Calculated properties

According to r2SCAN meta-GGA, In4S4TeSe (space group Imm2) has a mass density of 4.152 g/cc, a mean nearest-neighbor separation of 2.511 angstrom, a cell parameter a of 7.428 angstrom, a lattice parameter b of 7.602 angstrom, a c-axis length of 11.25 angstrom and a mean bond length between the In site and its 4 nearest neighbours of 2.549 angstrom.

At the r2SCAN meta-GGA level, Ni9Ga2Ge (space group P-3m1) shows a mass density of 9.259 g/cc, a mean nearest-neighbor separation of 2.494 angstrom, a cell parameter a of 5.003 angstrom, a c-axis length of 6.125 angstrom, an average bond length from Ge to its 12 closest atoms of 2.499 angstrom and an average bond length from Ga to its 12 closest atoms of 2.502 angstrom.

At the r2SCAN meta-GGA level, NiAu7 (space group Fm-3m) shows a mass density of 17.85 g/cc, a mean nearest-neighbor separation of 2.870 angstrom, a cell parameter a of 8.118 angstrom and a mean bond length between the Au site and its 12 nearest neighbours of 2.870 angstrom.

According to r2SCAN meta-GGA, Cd2AuAg6Zn3 (space group C2/m) has a mass density of 10.30 g/cc, a mean nearest-neighbor separation of 2.831 angstrom, a cell parameter a of 9.973 angstrom, a lattice parameter b of 5.759 angstrom, a c-axis length of 7.106 angstrom and a β (conventional cell) of 90.01 degrees.

According to r2SCAN meta-GGA, VFe2Ni9 (space group Immm) (remark: doubtful) has a mass density of 8.804 g/cc, a mean nearest-neighbor separation of 2.471 angstrom, a cell parameter a of 3.489 angstrom, a lattice parameter b of 7.066 angstrom, a c-axis length of 10.57 angstrom and an average bond length from V to its 12 closest atoms of 2.480 angstrom.

At the r2SCAN meta-GGA level, Ba2AlAu (space group Amm2) shows a mass density of 5.822 g/cc, a mean nearest-neighbor separation of 2.983 angstrom, a cell parameter a of 4.655 angstrom, a lattice parameter b of 5.355 angstrom, a c-axis length of 11.41 angstrom and a mean bond length between the Al site and its 2 nearest neighbours of 2.537 angstrom.

At the r2SCAN+D3(BJ) level, Li3PO4 (space group P-3m1) shows a mass density of 2.481 g/cc, a mean nearest-neighbor separation of 1.669 angstrom, a cell parameter a of 6.024 angstrom and a mean bond length between the Li site and its 2 nearest neighbours of 1.903 angstrom. Experimentally, Li3PO4 (lithiophosphate, Pmn21) has a density of 2.46 g/cm³ (measured specific gravity).

According to DFT (PBEsol), EuRhSi (space group P4/nmm) has a mass density of 7.974 g/cc, a mean nearest-neighbor separation of 2.630 angstrom, a cell parameter a of 4.057 angstrom, a c-axis length of 7.160 angstrom and a mean bond length between the Eu site and its 14 nearest neighbours of 3.349 angstrom.

According to r2SCAN+rVV10, Zr3PtS3Se5 (space group P3m1) has a mass density of 5.677 g/cc, a mean nearest-neighbor separation of 2.586 angstrom, a cell parameter a of 3.715 angstrom and a mean bond length between the Zr site and its 6 nearest neighbours of 2.643 angstrom.

According to HSE06+D3, Ge3H12GaN (space group R3m) has a mass density of 2.378 g/cc, a mean nearest-neighbor separation of 1.556 angstrom, a cell parameter a of 10.48 angstrom, a c-axis length of 6.906 angstrom and a mean bond length between the Ge site and its 3 nearest neighbours of 1.521 angstrom.

At the r2SCAN meta-GGA level, MnCo2Pt (space group P4/mmm) shows a mass density of 11.64 g/cc, a mean nearest-neighbor separation of 2.645 angstrom, a cell parameter a of 3.741 angstrom, a c-axis length of 3.751 angstrom and a mean bond length between the Mn site and its 12 nearest neighbours of 2.647 angstrom.

At the HSE06 hybrid DFT level, Ga3BAs4 (space group P-4m2) shows a mass density of 5.293 g/cc, a mean nearest-neighbor separation of 2.342 angstrom, a cell parameter a of 3.832 angstrom, a c-axis length of 11.11 angstrom and a mean bond length between the As site and its 4 nearest neighbours of 2.369 angstrom.

At the r2SCAN meta-GGA level, OsSb4 (space group C2221) shows a mass density of 8.762 g/cc, a mean nearest-neighbor separation of 2.638 angstrom, a cell parameter a of 6.150 angstrom, a lattice parameter b of 12.48 angstrom, a c-axis length of 6.686 angstrom and a mean bond length between the Sb site and its 4 nearest neighbours of 2.814 angstrom.

According to r2SCAN meta-GGA, Mg3TlN (space group Pm-3m) has a mass density of 5.868 g/cc, a mean nearest-neighbor separation of 2.356 angstrom, a cell parameter a of 4.352 angstrom and a mean bond length between the Tl site and its 12 nearest neighbours of 3.077 angstrom.

According to r2SCAN meta-GGA, Cs2HgI (space group Cmcm) has a mass density of 4.348 g/cc, a mean nearest-neighbor separation of 3.650 angstrom, a cell parameter a of 5.490 angstrom, a lattice parameter b of 30.61 angstrom, a c-axis length of 5.393 angstrom and a mean bond length between the I site and its 6 nearest neighbours of 3.863 angstrom.

According to DFT (PBEsol), BaCd2C3N6 (space group C2/m) has a mass density of 4.500 g/cc, a mean nearest-neighbor separation of 1.549 angstrom, a cell parameter a of 6.448 angstrom, a lattice parameter b of 11.19 angstrom, a c-axis length of 5.413 angstrom and a β (conventional cell) of 114.3 degrees.

According to r2SCAN meta-GGA, Ti2ReB2 (space group P4/mbm) has a mass density of 9.065 g/cc, a mean nearest-neighbor separation of 2.157 angstrom, a cell parameter a of 5.927 angstrom, a c-axis length of 3.166 angstrom and a mean bond length between the Re site and its 12 nearest neighbours of 2.596 angstrom. In experiments on Ti2ReB2 (P4/mbm), a = 5.898, c = 3.189 Å (diffraction).

At the r2SCAN meta-GGA level, Tl4AsBi3 (space group P-43m) shows a mass density of 8.211 g/cc, a mean nearest-neighbor separation of 2.850 angstrom, a cell parameter a of 6.748 angstrom and a mean bond length between the Tl site and its 4 nearest neighbours of 2.924 angstrom.

At the DFT (PBEsol) level, Pd2NiSn (space group P4/mmm) shows a mass density of 11.03 g/cc, a mean nearest-neighbor separation of 2.747 angstrom, a cell parameter a of 3.891 angstrom, a c-axis length of 3.879 angstrom and a mean bond length between the Pd site and its 12 nearest neighbours of 2.749 angstrom.

According to r2SCAN meta-GGA, BaMg3Te4 (space group Pm-3m) has a mass density of 4.671 g/cc, a mean nearest-neighbor separation of 3.176 angstrom, a cell parameter a of 6.351 angstrom, an average bond length from Ba to its 6 closest atoms of 3.176 angstrom and an average bond length from Mg to its 6 closest atoms of 3.176 angstrom.

According to rVV10, Cd6SSeTe4 (space group P3m1) has a mass density of 6.651 g/cc, a mean nearest-neighbor separation of 2.965 angstrom, a cell parameter a of 4.219 angstrom, a c-axis length of 20.98 angstrom and a Cd-site bond distance averaged over the first neighbor shell of 2.970 angstrom.

According to r2SCAN meta-GGA, InGa5P6 (space group R3) has a mass density of 4.258 g/cc, a mean nearest-neighbor separation of 2.374 angstrom, a cell parameter a of 6.748 angstrom, a c-axis length of 19.26 angstrom and a mean bond length between the P site and its 4 nearest neighbours of 2.395 angstrom.

At the r2SCAN meta-GGA level, TiGeTe4 (space group P21212) shows a mass density of 6.088 g/cc, a mean nearest-neighbor separation of 2.751 angstrom, a cell parameter a of 5.867 angstrom, a lattice parameter b of 7.418 angstrom, a c-axis length of 7.909 angstrom and an average bond length from Ge to its 6 closest atoms of 2.941 angstrom.

According to r2SCAN meta-GGA, ZnPb3Te4 (space group P-43m) has a mass density of 5.844 g/cc, a mean nearest-neighbor separation of 2.860 angstrom, a cell parameter a of 6.981 angstrom, an average bond length from Zn to its 4 closest atoms of 2.685 angstrom and an average bond length from Pb to its 4 closest atoms of 3.152 angstrom.

At the r2SCAN meta-GGA level, HgGaSe (space group P-6m2) shows a mass density of 6.884 g/cc, a mean nearest-neighbor separation of 2.693 angstrom, a cell parameter a of 3.736 angstrom and a mean bond length between the Ga site and its 4 nearest neighbours of 2.490 angstrom.

According to r2SCAN meta-GGA, ordered Ge0.25Si0.75 (space group P2/m) has a mass density of 3.142 g/cc, a mean nearest-neighbor separation of 2.361 angstrom, a cell parameter a of 6.396 angstrom, a lattice parameter b of 3.873 angstrom, a c-axis length of 6.693 angstrom and a β (conventional cell) of 90.00 degrees.

At the r2SCAN+D3(BJ) level, Hf3STe5 (space group R3) shows a mass density of 7.459 g/cc, a mean nearest-neighbor separation of 2.724 angstrom, a cell parameter a of 6.787 angstrom, a c-axis length of 20.18 angstrom and an average bond length from Te to its 3 closest atoms of 2.884 angstrom.

According to r2SCAN meta-GGA, Hf3CN2 (space group I4/mmm) has a mass density of 13.49 g/cc, a mean nearest-neighbor separation of 2.257 angstrom, a cell parameter a of 3.213 angstrom, a c-axis length of 13.72 angstrom and a mean bond length between the Hf site and its 6 nearest neighbours of 2.278 angstrom.

At the r2SCAN meta-GGA level, MnFe2Hf3Sb6 (space group P-31m) shows a mass density of 9.572 g/cc, a mean nearest-neighbor separation of 2.679 angstrom, a cell parameter a of 7.132 angstrom, a c-axis length of 5.642 angstrom, an average bond length from Mn to its 6 closest atoms of 2.632 angstrom and an average bond length from Fe to its 6 closest atoms of 2.631 angstrom.

According to HSE06 hybrid DFT, ordered K0.5Li1.5O (space group Pn-3m) has a mass density of 1.966 g/cc, a mean nearest-neighbor separation of 2.327 angstrom, a cell parameter a of 5.374 angstrom, an average bond length from Li to its 4 closest atoms of 2.327 angstrom and an average bond length from K to its 4 closest atoms of 2.327 angstrom.

According to r2SCAN meta-GGA, Ta2V4C3 (space group P3m1) has a mass density of 9.362 g/cc, a mean nearest-neighbor separation of 2.066 angstrom, a cell parameter a of 2.973 angstrom, a c-axis length of 13.95 angstrom and a mean bond length between the V site and its 3 nearest neighbours of 2.037 angstrom.

At the r2SCAN meta-GGA level, Nb6Ga2C (space group P4/mmm) shows a mass density of 8.085 g/cc, a mean nearest-neighbor separation of 2.442 angstrom, a cell parameter a of 4.402 angstrom, a c-axis length of 7.514 angstrom and a Nb-site bond distance averaged over the first neighbor shell of 2.766 angstrom.